First-principles data

- BTO (BaTiO3) (space group Amm2, No. 38): SCAN average volume per atom 12.9 Å^3/atom [measured: volume 12.87 Å³/atom (diffraction)]
- Rb2Ag2HfS4 (space group C222, No. 21): PET-OMat-S (machine-learned potential) average volume per atom 28.6 Å^3/atom
- zirconium germanate (ZrGeO4) (space group I4_1/a, No. 88), biaxial ε_∥ = +1.6%, (100) plane: DFT (LDA) average volume per atom 10.5 Å^3/atom [measured: unstrained ZrGeO4 (I41/a): volume 10.41 Å³/atom (diffraction)]
- kesterite-type Cu2ZnGeTe4: revM06 average volume per atom 27.6 Å^3/atom
- cubic manganese hexafluorozirconate: TPSS average volume per atom 17.7 Å^3/atom
- BiRhCl6 (space group C2, No. 5): rVV10 average volume per atom 26.8 Å^3/atom
- Sn2PtS3Se3 (space group P3m1, No. 156), uniaxial strain ∥ [0001]: -2.4%: rVV10 average volume per atom 23.2 Å^3/atom
- CaAgSeCl (space group R-3m): rVV10 average volume per atom 24.8 Å^3/atom
- YTa2Ru3 (space group P4/mmm, No. 123): PET-OMAD-S (machine-learned potential) average volume per atom 16.8 Å^3/atom
- Sr2BiO2 (space group I4/mmm, No. 139): DFT (r2SCAN) average volume per atom 23.6 Å^3/atom
- dinickel boride (Ni2B) (space group I4/mcm, No. 140): hybrid DFT (HSE06) average volume per atom 8.5 Å^3/atom [measured: volume 8.82 Å³/atom (diffraction)]
- thortveitite-type indium disilicate, uniaxial strain ∥ [001]: -2%: SOGGA average volume per atom 11.9 Å^3/atom [measured: unstrained In2Si2O7 (C2/m): volume 11.89 Å³/atom (300 K, diffraction)]